Calculations on In5Ga3N4As4 [R3m] with LDA yield a density of states within about 0.4 eV of the Fermi level of 0.100 states/eV per atom.
Calculations on Cu₆Si₂O₇ [C2/m, #12] with MACE-MPA-0 (machine-learned potential) (remark: without LO-TO splitting) yield a top optical phonon of 1094 cm-1.
Calculations on TiAlB4 [P6/mmm] with r2SCAN yield a density of states within about 0.4 eV of the Fermi level of 0.188 states/eV per atom.
Calculations on YCu₂BiO₂Se₂ [Cm, #8] with r2SCAN yield a hole mass (harmonic mean over directions) of 0.744 m_e and an energy relative to the P4mm order of 4.374 meV/atom.
Calculations on SrTaBiO₆ [P312, #149] with MACE-MPA-0 (machine-learned potential) yield an elastic constant C44 of 29.14 GPa, a Poisson's ratio (Hill average) of 0.303, a longitudinal speed of sound in a polycrystal of 4.309 km/s, a transverse speed of sound in a polycrystal of 2.292 km/s and an elastic Debye temperature of 303.2 K.
Calculations on MnFePdNi [Pmmm, #47] with PBEsol yield a volume of 12.2 Å³/atom.
With HSE06, we obtain for ScHfNO₂ [I2₁2₁2₁, #24] a calculated band gap of 3.55 eV.
With HSE06, we obtain for Ti₂Co₅NiAl₄ [I4/mmm, #139] a calculated band gap of 0.00 eV.
With EV93, we obtain for Mn₆ZnSn [Pm, #6] a density of states within about 0.2 eV of the Fermi level of 0.894 states/eV per atom, a spin polarisation near the Fermi level of -6.50 % and a largest spin moment on one atom of 2.675 μB.
Calculations on lithium cyanamide [I4/mmm, #139] (-0.5% biaxial strain in the (001) plane) with r2SCAN yield a volume of 11.6 Å³/atom. When unstrained Li2CN2 (I4/mmm) is measured, the volume is 11.78 Å³/atom (diffraction).
With PET-OMat-S (machine-learned potential), we obtain for delafossite copper indium oxide (+3% shear strain between [1-100] and [11-20]) an energy relative to the unstrained cell of 1.983 meV/atom and a shear stress of 1.511 GPa.
Calculations on Mg₃SnSe₂Te₂ [R3m, #160] (-2.4% biaxial strain in the (11-20) plane) with r2SCAN yield a lattice constant c of 39.85 Å, a density of 5.166 g/cm³, a mean distance to the nearest neighbour of 2.804 Å, a shortest distance from Te to its first shell of neighbours of 2.864 Å, a longest distance from Te to its first shell of neighbours of 3.094 Å and a strain normal to the (11-20) plane of 1.913 %.
With r2SCAN, we obtain for Y₅CoAu₄ [P4/mmm, #123] a volume of 22.4 Å³/atom.
Calculations on Sr2TaNbN2O4 [P4cc] (at 7.5 GPa) with r2SCAN yield a calculated band gap of 1.58 eV.
Calculations on Hf2PtSi2 [C2/m] with PBEsol yield an energy of formation of -1.01 eV/atom.
With PET-MAD-S 1.6+D3(BJ) (machine-learned potential), we obtain for C6H9N3S2 [P21] (at 0.5 GPa) a volume of 11.0 Å³/atom.
With PBEsol, we obtain for Cu₂Al₃ [P3̄m1, #164] a density of states within about 0.2 eV of the Fermi level of 0.263 states/eV per atom.
Calculations on MgZn₂O₃ [I4̄m2, #119] (+2% biaxial strain in the (110) plane, other dimensions held) with GW (G0W0@PBEsol) yield a calculated smallest direct gap of 2.789 eV. When MgZn2O3 (alloy, P63mc) is measured, the band gap is 3.99 eV (film, optical transmission).
Calculations on SnCd₄S₃Se₂ [R3m, #160] with r2SCAN yield a density of 4.843 g/cm³, a mean distance to the nearest neighbour of 2.605 Å, a lattice constant a of 4.218 Å, a lattice constant c of 54.90 Å and a mean distance from the Sn site to its 4 nearest neighbours of 2.910 Å.
Calculations on C₇H₃F₂P [P2₁/m, #11] with HSE06+D3(BJ) yield a calculated band gap of 3.41 eV.
With PET-OMat-S (machine-learned potential), we obtain for SrInAlS₄ [P4/nbm, #125] (remark: without LO-TO splitting) a top optical phonon of 445 cm-1.
Calculations on KAlSe₂ [I4/mcm, #140] (+1.2% biaxial strain in the (001) plane) with PBEsol yield an onset of strong absorption (10 per μm) of 3.698 eV, a reflectance at 589 nm of 19.11 %, a refractive index at 589 nm of 2.553, an extinction coefficient at 589 nm of 0.000, a refractive index at 193 nm of 1.955 and an extinction coefficient at 193 nm of 2.036.
Calculations on ScNi₂Zn [P4/mmm, #123] with PET-OMat-S (machine-learned potential) yield a shear modulus (Hill average) of 48.12 GPa, a Young's modulus (Hill average) of 127.6 GPa, an elastic constant C11 of 150.8 GPa, an elastic constant C12 of 119.7 GPa, an elastic constant C13 of 88.53 GPa and an elastic constant C33 of 206.0 GPa.
Calculations on Sn₅Ge₃O₈ [P4mm, #99] (+1.5% biaxial strain in the (001) plane) with r2SCAN yield a hole mass (harmonic mean over directions) of 2.304 m_e.